Calculated properties

In4BP5 (space group I-4m2, tetragonal) by r2SCAN -> computed smallest direct gap 0.476 eV
monoclinic HfO2 (space group P21/c), +3% shear strain between [010] and [001] by r2SCAN -> computed smallest direct gap 4.674 eV [measured: unstrained HfO2 (monoclinic, P21/c): smallest direct gap = 5.61 eV (powder, 300 K, diffuse reflectance)]
KFeSe2 (space group C2/c), -0.75% biaxial strain in the (001) plane by HSE06 -> computed smallest direct gap 2.211 eV, largest spin moment on one atom 3.620 μB [measured: unstrained KFeSe2 (C2/c): ordered moment = 3 μB (for Fe, moment perpendicular to chain)]
CsLuTe2 (space group P63/mmc) by r²SCAN+SOC -> computed smallest direct gap 2.049 eV
Ba2TiSnO6 (space group Fm-3m, cubic), -1.5% biaxial strain parallel to (001) by WC -> computed smallest direct gap 3.194 eV
Ga4AlInN6 (space group Cmmm, orthorhombic), +0.8% axial strain in the [001] direction by HSE06 -> computed smallest direct gap 2.729 eV, energy relative to the unstrained cell 0.522 meV/atom, uniaxial stress, positive in tension 1.926 GPa
La2GeBr2 (space group R-3m, rhombohedral), in the unit cell of La2SnBr2 by r²SCAN+rVV10 -> computed smallest direct gap 0.905 eV
Sc2GeS4 (space group C2/m, monoclinic) by PBEsol -> computed smallest direct gap 0.922 eV
LaCu2BiO2Se2 (space group P4mm) by MGGAC -> computed smallest direct gap 0.927 eV
Sc2GeO4 (space group R-3m, rhombohedral), at 6 GPa by PBEsol -> computed smallest direct gap 2.093 eV
zinc metasilicate ilmenite, -1% biaxial strain parallel to (10-10) by r2SCAN -> computed smallest direct gap 5.016 eV
RuAg2O2F4 (space group C2/m, monoclinic) by SOGGA11-X -> computed smallest direct gap 3.844 eV, median energy of the optical transitions 5.386 eV
Mg3Zn4Te7 (space group Cm, monoclinic) by BEEF-vdW -> computed smallest direct gap 1.654 eV
SbGa3S4Te2 (space group Cm, monoclinic) by HSE06 -> computed smallest direct gap 1.525 eV, hole mass (harmonic mean over directions) 0.723 m_e
C24H56BiI9N4 (space group P-1, triclinic) by HISS -> computed smallest direct gap 3.159 eV [measured: optical gap = 1.58 eV (absorption onset)]
C4Br4S3 (space group P-1, triclinic), in the unit cell of C4Cl4S3 by rVV10 -> computed smallest direct gap 1.053 eV